Computed values

lanthanum ruthenium phosphide (LaRu$_{4}$P$_{4}$) [P4/mmm, tetragonal]
functional: DFT-r2SCAN
n(P 3p) per atom summed over filled states: 3.3
occupied P 3p band center relative to the Fermi level: -4.90 eV

CsPaOS2 [P2_1/m]
functional: r2SCAN+rVV10
V/N: 29.4 A^3/atom

intermetallic Mg$_{2}$NiSn$_{2}$ [I4$_{1}$/amd, tetragonal]
functional: DFT-r2SCAN
width of the hyperbolic frequency range: 0.00 eV
interband ε$_{2}$ averaged over 800–2500 nm: 49

gadolinium manganese germanide (GdMn$_{2}$Ge$_{2}$) [I4/mmm, tetragonal]
functional: DFT-r2SCAN
largest sphere-integrated spin magnetic moment: 7.16 μ_B
measured: ordered moment 7 μB (polycrystal, for Gd, 5 K, hot-neutron powder diffraction)